First-principles data

compound; symmetry; case; functional; calculated direct band gap [eV]; lab value
2H-tungsten ditelluride; -; 2D sheet, 2-layer; MS2; 1.052; -
BaAg2SnS4; I222; (010) surface, 10.7 Å film; DFT (PBEsol); 1.166; -
AlTaO4; C2/m; (001) surface, 6.1 Å film; HSE03; 5.768; -
wurtzite indium nitride; P63mc; (10-10) face, thickness t = 12.3 Å; hybrid DFT (HSE06); 0.908; bulk InN (wurtzite, P63mc): band gap = 0.7 eV (298 K, approximate)
AlGaPAs; P3m1; -; DFT (PBEsol); 1.156; -
rhombohedral tungsten disulfide; -; 2D sheet, layer number N = 1; DFT (LDA); 1.903; bulk WS2 (3R, R3m): smallest direct gap = 2.06 eV (77 K, A exciton transition energy, exciton binding not added)
ordered Ge0.8Si0.2; C2/m; -; HSE06@PBE; 1.236; Ge0.8Si0.2 (hexagonal (lonsdaleite, 2H) random alloy, P63/mmc): band gap = 0.57 eV (nanostructure, 4 K, photoluminescence)
GeSiCSn; P3m1; (11-20) face, thickness t = 3.7 Å; DFT (PBE); 0.789; -